DFT results

Q: What does DFT-PBE give for hexagonal Cs2Zn3N2Se in P6/mmm?
A: The volume per atom is 30.9 Å³/atom.

Task: estimate the Tersoff (force field) result for trigonal SiC in P3m1.
Answer: volume per atom 10.5 Å³/atom
As measured, SiC (R3m) has a volume of 10.33 Å³/atom (diffraction).

Task: estimate the PBE+D3(BJ) result for BiI in P63/mmc.
Answer: volume per atom 45.7 Å³/atom
Experimentally, BiI (C2/m) has a volume of 39.31 Å³/atom (diffraction).

Q: What does PET-MAD-S 1.6 (machine-learned potential) give for NbW in Cmmm?
A: The volume per atom is 16.9 Å³/atom.

Q: What does PET-MAD-S 1.6 (machine-learned potential) give for monoclinic CoGe (biaxially strained by +0.8% in the (001) plane)?
A: The volume per atom is 13.1 Å³/atom.

Task: estimate the DFT-PBE result for rhombohedral TaW4 in R-3m.
Answer: volume per atom 16.4 Å³/atom

Task: estimate the PBE+U result for AgAuCrO3 in C2/c.
Answer: volume per atom 13.3 Å³/atom

Task: estimate the PET-OMAD-S (machine-learned potential) result for orthorhombic WMoO6 in Cmmm.
Answer: volume per atom 15.0 Å³/atom

Q: What does PET-OMAD-S (machine-learned potential) give for rhombohedral PdAu in R-3m?
A: The volume per atom is 15.7 Å³/atom.

Q: What does GFN1-xTB (tight binding) give for monoclinic GeSi2N4 in Pm?
A: The volume per atom is 11.8 Å³/atom.

Q: What does DFT-PBEsol give for TaCoAl2 in Fmmm (-1.6% uniaxial strain along [010])?
A: The volume per atom is 14.2 Å³/atom.

Q: What does PET-OMat-S (machine-learned potential) give for α-Rh2O3 (biaxially strained by +1% in the (0001) plane)?
A: The volume per atom is 10.9 Å³/atom.

Q: What does MACE-MPA-0 (machine-learned potential) give for rhombohedral NaLiTa2O6 in R3 (+3% uniaxial strain parallel to [1-100])?
A: The volume per atom is 12.0 Å³/atom.

Task: estimate the DFT-PBEsol result for rhombohedral Zr3Ta5C8 in R-3m.
Answer: volume per atom 11.6 Å³/atom

Q: What does SevenNet-0 (machine-learned potential) give for trigonal Rb2SnF6 in P-3m1?
A: The volume per atom is 18.3 Å³/atom.

Task: estimate the SevenNet-0+D3(BJ) (machine-learned potential) result for WMoS4 in P-6m2 (at 0.5 GPa).
Answer: volume per atom 17.0 Å³/atom

Q: What does DFT-PBEsol give for orthorhombic InGaAlSb3 in Imm2 (biaxially strained by +1% in the (100) plane)?
A: The volume per atom is 31.1 Å³/atom.

Task: estimate the PET-MAD-S 1.6 (machine-learned potential) result for orthorhombic GeSi3O8 in Immm (biaxially strained by +0.75% in the (001) plane).
Answer: volume per atom 8.3 Å³/atom

Task: estimate the PBE+D3(BJ) result for trigonal Mo3WS5Se3 in P3m1 (biaxially strained by +0.8% in the (0001) plane).
Answer: volume per atom 18.4 Å³/atom

Task: estimate the DFT (LDA) result for orthorhombic Cs2PbMgBr6 in Pmm2.
Answer: volume per atom 34.1 Å³/atom

Task: estimate the SevenNet-l3i5+D3(BJ) (machine-learned potential) result for monoclinic LaYTa2O8 in P2.
Answer: volume per atom 13.1 Å³/atom

Task: estimate the RPBE result for orthorhombic OsB2 in Pmmn.
Answer: volume per atom 9.3 Å³/atom
In experiments on OsB2 (Pmmn), the volume is 9.14 Å³/atom (diffraction).

Q: What does CHGNet 0.3.0+D3(BJ) (machine-learned potential) give for trigonal InAlN2 in P3m1 (-1.5% uniaxial strain parallel to [0001])?
A: The volume per atom is 13.0 Å³/atom.

Q: What does CHGNet 0.3.0 (machine-learned potential) give for tetragonal BaPd2P2 in P4/mmm (under an applied pressure of 0.5 GPa)?
A: The volume per atom is 21.4 Å³/atom.

Task: estimate the EAM (force field) result for monoclinic NiCu3 in C2/m (biaxially strained by +0.75% in the (001) plane).
Answer: volume per atom 11.8 Å³/atom

Task: estimate the vdW-DF result for trigonal MgCdS2 in P3m1.
Answer: volume per atom 25.4 Å³/atom

Q: What does DFT (LDA) give for ilmenite-type MgGeO3?
A: The volume per atom is 9.5 Å³/atom.
Measurements on it find a volume of 9.67 Å³/atom (diffraction).

Q: What does PET-OMat-S (machine-learned potential) give for PtS in P42/mmc?
A: The volume per atom is 19.0 Å³/atom.
When PtS (P42/mmc) is measured, the volume is 18.36 Å³/atom (diffraction).

Q: What does DFT-PBE give for zinc-blende SiGe in F-43m?
A: The volume per atom is 21.9 Å³/atom.

Task: estimate the DFT-PBEsol result for trigonal HfPb5C3Ge3 in P3m1 (under an applied pressure of 8 GPa).
Answer: volume per atom 20.1 Å³/atom

Task: estimate the PET-OMAD-S (machine-learned potential) result for monoclinic Cs3BrI2 in C2/m.
Answer: volume per atom 43.2 Å³/atom

Task: estimate the DFT-PBE result for ReO3-type WO3 (biaxially strained by -1% in the (001) plane).
Answer: volume per atom 13.5 Å³/atom
In experiments on unstrained WO3 (P21/c), the volume is 13.22 Å³/atom (diffraction).